Simulation summary

Crystal & Symmetry & Case & measured & Functional & Remark & Volume [Å³ per atom] \\
\hline
alpha-alane (AlH₃) & - & at a pressure of 3 GPa & AlH3 (Pnnm) at ambient pressure: volume 9.52 Å³/atom (293 K, diffraction) & r2SCAN & - & 8 \\
Ti₂CuAl₂ & R3m & - & - & PET-OMat-S (machine-learned potential) & - & 16 \\
InGa₂AlP₄ & Cm & biaxial ε∥ = -2%, (010) plane & - & PET-MAD-S 1.6 (machine-learned potential) & - & 21 \\
NbV₄C₃ & P6₃/mmc & at a pressure of 5 GPa & - & r2SCAN & - & 11 \\
W₂Si₃C₅ & R3m & +2% [0001] uniaxial strain & - & PBEsol & - & 11 \\
3C-silicon carbide & F4̄3m & -1.5% [001] uniaxial strain & unstrained SiC (F-43m): volume 10.35 Å³/atom (diffraction) & PET-OMAD-S (machine-learned potential) & - & 10 \\
titania & Fd3̄m & - & TiO2 (P42/mnm): volume 10.39 Å³/atom (300 K, diffraction) & PET-OMAD-S (machine-learned potential) & - & 24 \\
calcium iridate & Cmcm & at a pressure of 4 GPa & CaIrO3 (Cmcm) at ambient pressure: volume 11.34 Å³/atom (diffraction) & PBE & - & 11 \\
Fe₅Co₂MnNi₂ & P4/mmm & - & - & PBEsol & - & 11 \\
Mg₂HgSTe₂ & P3m1 & - & - & PET-MAD-S 1.6 (machine-learned potential) & - & 31 \\
Na2MgSn & P63/mmc & - & volume 27.85 Å³/atom (293 K, diffraction) & BLYP & - & 29 \\
MgLi₅P & P4/mmm & - & - & PBEsol & - & 18 \\
LiFeN & P6₃mc & +0.75% [0001] uniaxial strain & - & MACE-MPA-0 (machine-learned potential) & doubtful: it relaxed to a cell whose proportions differ from the given one's by over 8% & 10 \\
klockmannite copper monoselenide & P6₃/mmc & at a pressure of 2.5 GPa & CuSe (P63/mmc) at ambient pressure: volume 19.31 Å³/atom (diffraction) & PBEsol & - & 19 \\
TiZrCN & P4/mmm & +3% [100] uniaxial strain & - & PBEsol & - & 11 \\
cubic germanium monoselenide & - & - & GeSe (Pnma): volume 22.91 Å³/atom (diffraction) & r2SCAN & - & 22 \\